{"formula": "W3NbS6Se2", "sg": "P3m1", "xc": "GGA-PBE", "calculated E_gap [eV]": 0.00}
{"formula": "Ti2SrCaO6", "sg": "Amm2", "xc": "GGA-PBE", "calculated E_gap [eV]": 2.01}
{"formula": "BaCaSn2O6", "sg": "P4/mmm", "xc": "r²SCAN", "Voigt–Reuss–Hill shear modulus [GPa]": 94.98, "modulus of elasticity (Hill average) [GPa]": 238.9, "C11 [GPa]": 307.5, "C12 [GPa]": 98.26, "C13 [GPa]": 88.78}
{"formula": "defect chalcopyrite Ga2CdSe4", "sg": "I-4", "xc": "GGA-PBE", "D_calc [g/cc]": 4.985, "average nearest-neighbour interatomic distance [Å]": 2.489, "length of lattice vector a [Å]": 5.869, "lattice parameter c [Å]": 10.98, "average distance from the Se site to its 3 nearest neighbors [Å]": 2.533, "measured": "density = 5.32 g/cm³ (defect chalcopyrite), a = 5.743, c = 10.73 Å (defect chalcopyrite, 298 K)"}
{"formula": "Fe2CoNi", "sg": "P-6m2", "xc": "SevenNet-0 (machine-learned potential)", "incompressibility [GPa]": 194}
{"formula": "Sn4S5Se3", "sg": "R3m", "case": "+1.6% biaxial strain in the (0001) plane", "xc": "DFT-LDA", "E_strain [meV atom⁻¹]": 3.559, "mean in-plane stress σ∥ (positive = tensile) [GPa]": 1.510}
{"formula": "MoTiN2", "sg": "P3m1", "xc": "DFT-LDA", "average DOS within approximately ±0.2 eV of the Fermi level [states/eV per atom]": 0.440, "average electron speed at the Fermi level [10⁵ m/s]": 2.459}
{"formula": "Al2InGaN4", "sg": "P4/mmm", "case": "external pressure of 4 GPa", "xc": "GGA-PBEsol", "relative change in volume ΔV/V0 [%]": -1.725}
{"formula": "Ti2ZrN3", "sg": "P-3m1", "case": "-0.75% uniaxial deformation along [0001]", "xc": "PET-OMAD-S (machine-learned potential)", "E_strain [meV atom⁻¹]": 0.494, "uniaxial stress (+ tensile, − compressive) [GPa]": -2.006}
{"formula": "beta-Si3N4", "sg": "P63/m", "xc": "GGA-PBEsol", "cell volume per atom [Å³ per atom]": 10.5, "measured": "volume = 10.39 Å³/atom (200 K, diffraction)"}
{"formula": "Ru6MoW", "sg": "P-6m2", "case": "(0001)-plane biaxial strain: +2%", "xc": "PET-OMat-S (machine-learned potential)", "E_strain [meV atom⁻¹]": 17.75, "mean in-plane stress σ∥ (positive = tensile) [GPa]": 9.204}
{"formula": "Hf3S4Se2", "sg": "P-3m1", "case": "P-3m1 order with 33% unlike pairs", "xc": "vdW-DF-cx", "remark": "doubtful: it includes the strain energy of another functional's geometry", "relative energy vs. the P-3m1 ordering with 17% heteroatomic pairs [meV atom⁻¹]": -3.249}
{"formula": "ZnSiN2", "sg": "R3m", "case": "(0001)-plane biaxial strain: +1.6%", "xc": "GGA-PBE", "lowest optical phonon frequency at Γ (imaginary shown as negative) [cm⁻¹]": 166.3}
{"formula": "Cd2Zn3S4Se", "sg": "R3m", "xc": "PET-OMat-S (machine-learned potential)", "lowest optical phonon frequency at Γ (imaginary shown as negative) [cm⁻¹]": 27.87}
{"formula": "Al3P2As", "sg": "P3m1", "xc": "PBE+D3(BJ)", "remark": "without LO-TO splitting", "highest phonon wavenumber at q = 0 (without LO–TO splitting) [cm⁻¹]": 443}
{"formula": "Ta4HfC5", "sg": "Immm", "xc": "MACE-MPA-0 (machine-learned potential)", "cell volume per atom [Å³ per atom]": 11.4}